First-principles data

compound; space group; system; functional; cell volume per atom [Å³ per atom]; measured
MoV₂O₈; Cmm2, #35; +2% biaxial strain in the (001) plane; DFT-PBEsol; 13.1; unstrained MoV2O8 (Cmm2): volume = 13.18 Å³/atom (diffraction)